Simulation summary

Ca3NiMnO6 (R-3c), (10-11)-oriented surface, Ca termination above O, from the bulk band edges | r2SCAN+U | ionization energy 4.72 eV
ordered Sr0.75Ca0.25O (Cmmm), (0 1 0)-oriented surface, Sr2O2 termination above SrCaO2, from the bulk band edges | r2SCAN | ionization energy 3.64 eV
rhombohedral β-CuSCN, (10-10)-oriented surface, CuSCN termination above CuSCN, from the bulk band edges | HSE06 | ionization energy 5.63 eV; vs experimental value: CuSCN (3-layer polytype, R3m): ionisation energy = 5.72 eV (film, nanostructure, synchrotron photoemission)
MgGa2F6 (C2/c), (3 1 -1)-oriented surface, F termination above 2 F, from the bulk band edges | r2SCAN | ionization energy 8.07 eV
rock-salt NaH, (1 1 0)-oriented surface, a half layer of NaH termination above NaH, from the bulk band edges | r2SCAN | ionization energy 4.62 eV
Nd2(C2O4)3·6H2O (P-1), (01-1) surface, ending in half a plane of C2H4 over O, from the bulk band edges | HSE06 (remark: 4f levels left out) | ionization energy 6.74 eV
Cu2MgSnTe4 (I-4), (1 0 3)-oriented surface, Sn termination above Te, from the bulk band edges | r2SCAN+rVV10 | ionization energy 4.97 eV
NiInGaF6 (P312), (11-20) surface, ending in F over F and F, from the bulk band edges | r2SCAN+U | ionization energy 6.62 eV
orpiment (As2S3) (P21/c), (010) surface, ending in S over S and As, from the bulk band edges | r2SCAN+rVV10 | ionization energy 5.98 eV
galena (PbS) (Fm-3m), (2 1 0)-oriented surface, a half layer of PbS termination above PbS, from the bulk band edges | HSE06 | ionization energy 4.43 eV; vs experimental value: PbS (Fm-3m): ionisation energy = 5 eV (photoemission threshold)
HgCdTe2 (P-4m2), (100) surface, ending in half a plane of HgTe over CdTe, from the bulk band edges | HSE06 | ionization energy 5.54 eV
CuZnGaSe3 (Cm), (010) surface, ending in CuZnGaSe3 over CuZnGaSe3, from the bulk band edges | HSE06 | ionization energy 5.44 eV